compound	symmetry	system	functional	atomic volume [Å3/atom]	lab value
triclinic C₃H₃N₇O₃	P-1	ε_biax = +1.6% in the (100) plane	HSE06+D3	11.3	unstrained C3H3N7O3 (P-1): volume 10.86 Å³/atom (150 K, diffraction)
rhombohedral In₃Al₂As₂Sb₃	R3m	-	r2SCAN meta-GGA	30.1	-
Ga4AlInN6	R3	-	PET-OMat-S+D3(BJ) (machine-learned potential)	11.9	-
Zr2PdNi3Al2	P3m1	-	r2SCAN meta-GGA	15.1	-
orthorhombic beryllium selenide BeSe₂	Pnnm	-	PBE0	17.5	-
hexagonal titanium vanadium germanide TiVGe	P-62m	-	PET-OMat-S (machine-learned potential)	15.3	-
tetragonal Ti₅Cu₃ intermetallic	P4/mmm	-	HSE06 hybrid DFT	15.1	-
tetragonal La₂Li₃AlSn₄ intermetallic	P-4m2	-	DFT (PBEsol)	22.5	-
PbTe	P63/mmc	+1% uniaxial strain along [0001]	r2SCAN meta-GGA	35.5	unstrained PbTe (Fm-3m): volume 33.73 Å³/atom (diffraction)
hexagonal Ti₆Al₃C₂N	P6₃22	ε_biax = +1.5% in the (0001) plane	PET-OMat-S (machine-learned potential)	14.1	-
monoclinic cesium rubidium potassium chloride CsRbK₂Cl₄	P2/m	-	rSCAN	35.0	-
orthorhombic Ru₂AgCu₃ intermetallic	Amm2	+3% uniaxial strain parallel to [001]	r2SCAN meta-GGA	13.5	-